Sc₄Ir₂CuAgAl₈ [Cm] was studied in DFT (LDA), where its density of states within about 0.4 eV of the Fermi energy equals 0.461 states/eV per atom.
The neutral V_Ta defect in Ta₂PdC [R3̄m] (supercell of 28 atoms) was studied in HISS, where its density of states within about 0.4 eV of the Fermi energy equals 0.367 states/eV per atom.
The Ge_Ga defect in In₃GaSb₄ [P4̄m2] (substitution level 1/4) was studied in DFT-PBEsol, where its calculated HOMO-LUMO energy gap ΔE_HL equals 0.000 eV.
LaAuCu₂ [R3m] was studied in DFT-PBEsol, where its elastic tensor component C13 equals 65.87 GPa, its elastic tensor component C33 equals 121.5 GPa, its elastic tensor component C44 equals 26.71 GPa, its VRH Poisson's ratio equals 0.351, its longitudinal sound speed in the polycrystalline material equals 3.660 km s⁻¹ and its v_t (polycrystal) equals 1.754 km s⁻¹.
Within DFT-r2SCAN, the (1 0 0) CaAuGa surface [Imm2] (film thickness 6.7 Å) is found to have a ⟨d_NN⟩ of 2.771 Å, a slab thickness between the outermost nuclei of 4.870 Å and a minimum interatomic distance of 2.598 Å.
The Pd_Fe defect in Co₂FeSi [Fm3̄m] (substitution level 1/8) was studied in DFT-r2SCAN, where its density of states within about 0.4 eV of the Fermi energy equals 0.283 states/eV per atom, its degree of spin polarisation around E_F equals 5.91 % and its highest spin magnetic moment among all atomic sites equals 3.119 μB.
Ir₈NbSn₁₅ [F4̄3m] was studied in DFT-HSE06, where its density of states within about 0.4 eV of the Fermi energy equals 0.319 states/eV per atom.
the (1 1 0) Cu₃BiSe₄ surface [Pmn2₁] (film thickness 10.4 Å) was studied in MS-PBEl (remark: doubtful: it includes the strain energy of another functional's geometry), where its surface energy per unit area equals 0.17 J/m².
the (1 0 0) CaAu₂In₂ surface [I4/mmm] (film thickness 6.5 Å) was studied in r²SCAN+D3(BJ)-ATM, where its electron work function equals 3.81 eV.
double perovskite La₂NiRuO₆ was studied in DFT-HSE06, where its V/N equals 12.3 A^3/atom. As measured, it has a volume of 12.28 Å³/atom (diffraction).
Within r²SCAN+SOC, the Ge_Au defect in AuCu I (dopant: Ge, 12.5%) is found to have a density of states within about 0.4 eV of the Fermi energy of 0.307 states/eV per atom.
The (100) surface of SrRuSn3 [I4mm] (9.6 Å film) was studied in DFT-PBEsol, where its electron work function equals 3.90 eV.
Within DFT-r2SCAN, Al2S3 [I41md] is found to have an elastic tensor component C44 of 24.09 GPa, a VRH Poisson's ratio of 0.236, a longitudinal sound speed in the polycrystalline material of 5.559 km s⁻¹, a v_t (polycrystal) of 3.267 km s⁻¹ and a Θ_D (elastic) of 374.1 K.
Within r²SCAN+rVV10, the neutral Mnᵢ defect in MnZnF₄ [Pnc2] (supercell of 24 atoms) (remark: not the ground state) is found to have a calculated largest energy gap near the Fermi level of 2.632 eV and a calculated HOMO-LUMO energy gap ΔE_HL of 2.632 eV.
the (101̄0) Mg₃CuAl₃Ge₂ surface [P6̄2m] (film thickness 5.8 Å) was studied in AM05, where its calculated VBM–CBM gap equals 0.00 eV.
Within HSE06+D3(BJ), the Lu_Sn defect in 1T-SnSe₂ (substitution level 1/9) (remark: doubtful: it includes the strain energy of another functional's geometry) is found to have a substitution energy of -2.45 eV.
Within DFT-PBEsol, Ta4NiP [P4/mcc] is found to have a V/N of 15.2 A^3/atom.
Na₃BiO₄ [I4/mmm] was studied in DFT-PBEsol (remark: doubtful: it relaxed to a cell whose proportions differ from the given one's by over 8%), where its V/N equals 13.0 A^3/atom. Experiment gives Na3BiO4 (P2/c) a volume of 13.08 Å³/atom (diffraction).
Au5Zn2Al2 [C2/m] was studied in TM, where its density of states within about 0.2 eV of the Fermi energy equals 0.256 states/eV per atom.
Within DFT (LDA), Co4NiAl3 [Cmmm] (remark: doubtful: it includes the strain energy of another functional's geometry) is found to have a ΔH_mix relative to Co₅Al₃ (Cmmm) and Ni₅Al₃ (Cmmm) of 3.982 meV atom⁻¹.
the (0 0 1) La₂Rh₂Zn surface [C2/c] (film thickness 3.8 Å) was studied in HISS, where its calculated VBM–CBM gap equals 0.00 eV.
the (1 1 0) Sr₃Au₄Cu₂ surface [C2/m] (film thickness 8.3 Å) was studied in HSE12s, where its density of states within about 0.2 eV of the Fermi energy equals 0.360 states/eV per atom.
A neutral Pb vacancy (next to 4 S and 2 Se) in Pb4S3Se [P-1] (32-atom cell, from the pure elements) was studied in MACE-MPA-0 (machine-learned potential), where its E_form equals 1.50 eV.
Within PET-MAD-S 1.6 (machine-learned potential), Hg₆ZnCd₅Se₄Te₈ [Fmm2] is found to have a bulk modulus B_0 of 42 GPa.